HSEsol gives RbScO2 (P6_3/mmc) (-4.5% biaxial strain in the (0001) plane) a theoretical bandgap of 4.88 eV. PBE predicts that theta-CuGa2 (P4/mmm) has a lattice parameter a of 2.857 Å, a unit-cell edge length c of 5.870 Å, a crystal density of 7.034 g/cm³, a mean distance to the closest neighbouring atom of 2.564 Å, a shortest Ga nearest-neighbour distance of 2.536 Å and a maximum first-shell Ga–neighbour separation r_max of 2.857 Å. Experimentally, it has a = 2.83, c = 5.84 Å (tetragonal, 3-atom cell). PBEsol predicts that zinc-blende ZnS (F-43m) (-1% biaxial strain in the (001) plane) has a crystal density of 4.240 g/cm³, a mean distance to the closest neighbouring atom of 2.314 Å, a shortest S nearest-neighbour distance of 2.314 Å, a maximum first-shell S–neighbour separation r_max of 2.314 Å and an out-of-plane strain ε_⊥ for the (001) orientation of 1.201 %. Experiment gives unstrained ZnS (sphalerite, F-43m) a density of 4 g/cm³ (specific gravity). r2SCAN+rVV10 gives PdTaNbSe6 (Cm) (-1.5% biaxial strain in the (001) plane) a maximum first-shell Ta–neighbour separation r_max of 2.736 Å and an out-of-plane strain ε_⊥ for the (001) orientation of 0.500 %. WC gives Mn3AuZn4 (Cmmm) a magnetic moment per atom of 1.11 μ_B/atom. PET-OMat-S (machine-learned potential) predicts that MnPd (C2/m) (at 6 GPa) (remark: doubtful: it relaxed to a cell whose proportions differ from the given one's by over 8%) has a cell volume per atom of 14.4 Å3/atom. When MnPd (P4/mmm) at ambient pressure is measured, the volume is 14.84 Å³/atom (diffraction). SCAN gives calcium carbodiimide (R-3m) (+2.4% uniaxial strain along [11-20], other dimensions held) a CBM effective mass of 0.59 m₀. PBEsol gives CoPt2Ni (Pmmm) (-4.5% biaxial strain in the (001) plane, other dimensions held) an electronic density of states near the Fermi level (within about 0.2 eV) of 1.136 states/eV per atom, a Fermi velocity averaged over the Fermi surface of 3.287 10⁵ m/s, a near-E_F spin polarization of -31.23 %, a largest single-site spin moment (m_max) of 1.815 μB, a strain energy of 116.1 meV atom⁻¹ and a half-trace of the in-plane stress tensor (compression negative) of -34.60 GPa. rev-vdW-DF2 predicts that AuFeOS (R3m) (+2.4% biaxial strain in the (0001) plane) has a magnetic moment per atom of 0.50 μ_B/atom. PBE gives ZrTi2N3 (I4/mmm) an electronic density of states near the Fermi level (within about 0.2 eV) of 0.388 states/eV per atom. LDA gives GaAlP2 (P3m1) (-1.2% biaxial strain in the (11-20) plane) (remark: doubtful) a CBM effective mass of 0.28 m₀. PBEsol gives CrNiTe2 (P-3m1) a magnetic moment per atom of 0.65 μ_B/atom. WC gives HfTe2 (P-3m1) an electronic density of states near the Fermi level (within about 0.2 eV) of 0.304 states/eV per atom and a Fermi velocity averaged over the Fermi surface of 5.226 10⁵ m/s. PBEsol predicts that kalsilite (KAlSiO4) (P63) (-3% biaxial strain in the (11-20) plane, other dimensions held) has a mean distance to the closest neighbouring atom of 1.802 Å, a shortest K nearest-neighbour distance of 2.812 Å and a maximum first-shell K–neighbour separation r_max of 2.936 Å. PBEsol gives Al2AsSb (Cm) (+1.6% biaxial strain in the (100) plane, other dimensions held) a mean distance to the closest neighbouring atom of 2.550 Å, a shortest Sb nearest-neighbour distance of 2.631 Å and a maximum first-shell Sb–neighbour separation r_max of 2.698 Å. PBEsol predicts that YAl2InN4 (I-4m2) has a ΔH_f of -0.88 eV per atom.